First-principles data

Li$_2$Na$_2$Cs$_4$TeSe$_3$ (space group Fmm2, orthorhombic), 4.5 GPa | PET-OMat-S (machine-learned potential) (remark: without LO-TO splitting) | maximum zone-center phonon frequency (no LO-TO splitting) 324 cm⁻¹
cristobalite-type aluminum phosphate (space group I$\bar{4}$, tetragonal), +1.5% uniaxial strain parallel to [100] | r2SCAN meta-GGA (remark: without LO-TO splitting) | maximum zone-center phonon frequency (no LO-TO splitting) 1130 cm⁻¹
VRh (space group Pmma), on the lattice of CrRh | GGA-PBEsol (remark: without LO-TO splitting) | maximum zone-center phonon frequency (no LO-TO splitting) 306 cm⁻¹
baddeleyite-type hafnium oxide | r2SCAN meta-GGA (remark: without LO-TO splitting) | maximum zone-center phonon frequency (no LO-TO splitting) 782 cm⁻¹; vs observed: highest zone-centre phonon 774 cm⁻¹ (monoclinic, highest Raman-active mode, Raman spectroscopy)
hafnium tin platinum selenide (HfSnPtSe$_6$) (space group R3, rhombohedral), +2.4% biaxial strain in (0001), no Poisson relaxation | PET-OMat-S+D3(BJ) (machine-learned potential) (remark: without LO-TO splitting) | maximum zone-center phonon frequency (no LO-TO splitting) 213 cm⁻¹
thallium hexafluoroarsenate (space group R$\bar{3}$, rhombohedral) | GGA-PBEsol (remark: without LO-TO splitting) | maximum zone-center phonon frequency (no LO-TO splitting) 642 cm⁻¹
hafnium disilicide (space group P6$_2$22, hexagonal) | r2SCAN meta-GGA (remark: without LO-TO splitting) | maximum zone-center phonon frequency (no LO-TO splitting) 353 cm⁻¹
Cs$_3$PS$_3$ (space group R3m, rhombohedral) | MACE-MPA-0 (machine-learned potential) (remark: without LO-TO splitting) | maximum zone-center phonon frequency (no LO-TO splitting) 435 cm⁻¹
calcium zinc phosphide (CaZnP) (space group C2/m, monoclinic), +1% uniaxial strain parallel to [010] | GGA-PBEsol (remark: without LO-TO splitting) | maximum zone-center phonon frequency (no LO-TO splitting) 287 cm⁻¹
zincblende zinc selenide, biaxial ε$_∥$ = -2%, (110) plane | GGA-PBEsol (remark: without LO-TO splitting) | maximum zone-center phonon frequency (no LO-TO splitting) 220 cm⁻¹; vs observed: unstrained ZnSe (zinc blende, F-43m): highest zone-centre phonon 205 cm⁻¹ (powder, 300 K, Raman scattering)
wurtzite gallium nitride, biaxial ε$_∥$ = +1%, (10$\bar{1}$0) plane | GGA-PBEsol (remark: without LO-TO splitting) | maximum zone-center phonon frequency (no LO-TO splitting) 665 cm⁻¹; vs observed: unstrained GaN (P63mc): highest zone-centre phonon 692 cm⁻¹ (300 K, inelastic x-ray scattering)
rubidium cadmium bismuth fluoride (RbCdBiF$_6$) (space group P312, trigonal), cell parameters taken from RbHgBiF$_6$ | GGA-PBEsol (remark: without LO-TO splitting) | maximum zone-center phonon frequency (no LO-TO splitting) 410 cm⁻¹